DFT results

[PET-OMAD-S (machine-learned potential)] cubic Sr3Li (Fm-3m, no. 225): formation energy from the elements = 0.1 eV atom⁻¹
[DFT (PBEsol)] trigonal Ta3Nb3C2N (P3, no. 143): formation energy from the elements = -0.8 eV atom⁻¹
[PET-MAD-S 1.6 (machine-learned potential)] orthorhombic TiPdSi2 (Pmn2_1, no. 31): formation energy from the elements = -0.5 eV atom⁻¹
[DFT (PBE)] LiYAlSi2 (Imm2): formation energy from the elements = -0.4 eV atom⁻¹
[optB86b-vdW] cubic iron monoaluminide (Pm-3m, no. 221) (remark: doubtful: it includes the strain energy of another functional's geometry): formation energy from the elements = -0.4 eV atom⁻¹ [experiment: formation enthalpy -50 kJ/mol, or -0.26 eV/atom (thermochemical measurement)]
[DFT (PBEsol)] Hf2SiSn (P21/m): formation energy from the elements = -0.6 eV atom⁻¹
[SevenNet-0 (machine-learned potential)] Bi2ScTiO6 (R3): formation energy from the elements = -2.2 eV atom⁻¹
[DFT (PBE)] beta-germanium nitride (remark: doubtful: it includes the strain energy of another functional's geometry): formation energy from the elements = 0.0 eV atom⁻¹ [experiment: Ge3N4 (phase not stated): formation enthalpy -65.27 kJ/mol (298 K)]
[DFT (PBEsol)] TiGeSi (C2/c): formation energy from the elements = -0.6 eV atom⁻¹
[DFT (PBE)] cubic cesium hexachloroiridate(IV) (Fm-3m, no. 225) (remark: doubtful: it includes the strain energy of another functional's geometry): formation energy from the elements = -1.4 eV atom⁻¹
[DFT (PBEsol)] rhombohedral CdZn2O3 (R3, no. 146): formation energy from the elements = -1.3 eV atom⁻¹
[MACE-MPA-0+D3(BJ) (machine-learned potential)] ferroelectric lithium tantalate (R3c, no. 161): formation energy from the elements = -2.9 eV atom⁻¹ [experiment: formation enthalpy -1416 kJ/mol (rhombohedral, powder, 298 K, oxide melt solution calorimetry with thermochemical cycle)]
[DFT (LDA)] hexagonal La2NiSi3 (P-6m2, no. 187): formation energy from the elements = -0.7 eV atom⁻¹
[PET-OMat-S (machine-learned potential)] monoclinic Hf4Zr2CN5 (Cm, no. 8): formation energy from the elements = -1.7 eV atom⁻¹
[MACE-MPA-0 (machine-learned potential)] cubic BeCoNiGe (F-43m, no. 216): formation energy from the elements = -0.3 eV atom⁻¹
[DFT (r2SCAN)] SnGe3O8 (C2): formation energy from the elements = -1.7 eV atom⁻¹
[DFT (PBEsol)] monoclinic HfZrGe2O8 (Cm, no. 8): formation energy from the elements = -2.5 eV atom⁻¹
[DFT (PBEsol)] monoclinic Pd2TeSe3 (P2_1, no. 4): formation energy from the elements = -0.3 eV atom⁻¹
[DFT (PBE)] cubic MgAg2 (Fd-3m, no. 227) (remark: doubtful: it includes the strain energy of another functional's geometry): formation energy from the elements = -0.1 eV atom⁻¹
[SevenNet-l3i5 (machine-learned potential)] Mo2TeS3, sheet: formation energy from the elements = -0.7 eV atom⁻¹
[DFT (PBE)] monoclinic LaYTa2O8 (P2, no. 3) (remark: doubtful: it includes the strain energy of another functional's geometry): formation energy from the elements = -3.3 eV atom⁻¹
[PET-OMAD-S (machine-learned potential)] cubic SrHg (Pm-3m, no. 221): formation energy from the elements = -0.6 eV atom⁻¹
[PET-OMat-S (machine-learned potential)] monoclinic Pd2Au3CuSbSi3 (Pm, no. 6): formation energy from the elements = -0.1 eV atom⁻¹
[DFT (r2SCAN)] triclinic Sc2TaNbO8 (P1, no. 1) (remark: doubtful: it includes the strain energy of another functional's geometry): formation energy from the elements = -3.4 eV atom⁻¹
[MACE-MPA-0 (machine-learned potential)] rhombohedral Co3PtGeSi3 (R3, no. 146): formation energy from the elements = -0.4 eV atom⁻¹
[DFT (r2SCAN)] tetragonal CsPbBrCl2 (P4/mmm, no. 123): formation energy from the elements = -1.7 eV atom⁻¹
[DFT (r2SCAN)] tetragonal Pb4SeTe3 (P4/mmm, no. 123): formation energy from the elements = -0.5 eV atom⁻¹
[DFT (PBE)] trigonal In3Al2GaN6 (P31m, no. 157) (remark: doubtful: it includes the strain energy of another functional's geometry): formation energy from the elements = -0.4 eV atom⁻¹
[r2SCAN+D3(BJ)] orthorhombic InGaP2 (Pmn2_1, no. 31) (remark: doubtful: it includes the strain energy of another functional's geometry): formation energy from the elements = -0.4 eV atom⁻¹
[DFT (LDA)] orthorhombic MnCoB4 (Pmm2, no. 25) (remark: doubtful: it includes the strain energy of another functional's geometry): formation energy from the elements = -0.4 eV atom⁻¹
[DFT (PBE)] rutile TiO2 (P42/mnm): formation energy from the elements = -3.0 eV atom⁻¹ [experiment: formation enthalpy -943.9 kJ/mol (298 K, CODATA review of thermochemical data)]
[DFT (PBEsol)] orthorhombic tantalum pentoxide (Cmmm, no. 65) (remark: doubtful: it includes the strain energy of another functional's geometry): formation energy from the elements = -2.9 eV atom⁻¹ [experiment: Ta2O5 (β): formation enthalpy -489 kcal/mol (powder, 298.15 K, combustion bomb calorimetry)]